r²SCAN predicts that Cu2O5S (#12) has a largest atomic moment of 0.65 μB, a magnetisation of 0.00 T and a lead of parallel spins over the best other order of -12 meV per magnetic atom. In experiments on it, the ordered moment is 0.86 μB (monoclinic dolerophanite, for Cu, 1.5 K, neutron powder diffraction). In experiments on CuS0.5O2.5 (alloy, C2/m), the saturation moment per atom is 0.0575 μB (along b, 1.5 K, neutron diffraction). r²SCAN predicts that BiAlSe2 (I4/mcm) has a largest atomic moment of 0.34 μB, a magnetisation of 0.00 T, a size of the spin polarisation at Fermi level of 0.00 % and a lead of parallel spins over the best other order of -18 meV per magnetic atom. r2SCAN+U predicts that Cr12O17 (#5) has a largest atomic moment of 2.51 μB, a magnetisation of 0.00 T and a lead of parallel spins over the best other order of -65 meV per magnetic atom. r²SCAN gives AlCr(BO3)2 (R-3) (remark: the magnetic order is undecided) a largest atomic moment of 2.47 μB, a magnetisation of 0.42 T and a lead of parallel spins over the best other order of 0.0 meV per magnetic atom.